Calculated properties

We ran SCAN on tetragonal LiYF₄ and found that its longitudinal speed of sound is 5.78 km/s, its transverse speed of sound is 2.93 km/s and its Debye temperature is 425 K.
When FeSi2 (Cmce) is calculated with BLYP, the longitudinal speed of sound is 7.90 km/s, the transverse speed of sound is 4.78 km/s and the Debye temperature is 668 K. Experiment gives it a Debye temperature of 630 K (0 K, calorimetric, heat capacity).
When BaSn₅ (No. 191) is calculated with revPBE+D3, the longitudinal speed of sound is 3.13 km/s, the transverse speed of sound is 1.69 km/s and the Debye temperature is 181 K. When BaSn5 (P6/mmm) is measured, the Debye temperature is 182.5 K (hexagonal, AlB2-derived variant, single crystal, calorimetric, relaxation heat capacity).
We ran r2SCAN+D4 on Mg₂Pb (No. 225) and found that its longitudinal speed of sound is 4.04 km/s, its transverse speed of sound is 2.50 km/s and its Debye temperature is 275 K. Experiment gives it a Debye temperature of 275 K (from elastic constants, from measured elastic constants).
We ran AM05 on Co2Al5 (P63/mmc) and found that its longitudinal speed of sound is 7.65 km/s, its transverse speed of sound is 4.54 km/s and its Debye temperature is 628 K. Measurements on it find a Debye temperature of 601 K (single crystal, calorimetric, relaxation calorimetry).
We ran RPBE on α-Ti₃SiC₂ and found that its longitudinal speed of sound is 8.96 km/s, its transverse speed of sound is 5.51 km/s and its Debye temperature is 784 K. When it is measured, the longitudinal speed of sound is 9100 m/s (312 MAX phase), the transverse speed of sound is 5.61 km/s (polycrystal) and the Debye temperature is 813 K (polycrystal, from elastic constants, resonant ultrasound spectroscopy).
We ran r2SCAN+D4 on tellurobismuthite (Bi₂Te₃) and found that its longitudinal speed of sound is 2.55 km/s, its transverse speed of sound is 1.50 km/s and its Debye temperature is 145 K. Measurements on it find a longitudinal speed of sound of 2600 m/s, or 2.6 km/s (bulk reference value), a transverse speed of sound of 1.55 km/s (polycrystal, 300 K, resonant ultrasound) and a Debye temperature of 155 K (rhombohedral).
We ran vdW-DF3-opt2 on alpha-SnS (Pnma) and found that its longitudinal speed of sound is 3.53 km/s, its transverse speed of sound is 2.07 km/s and its Debye temperature is 231 K. Experimentally, it has a longitudinal speed of sound of 3715 m/s (ultrasonic pulse echo), a transverse speed of sound of 1701 m/s (ultrasonic pulse echo) and a Debye temperature of 270 K (orthorhombic, 80 K).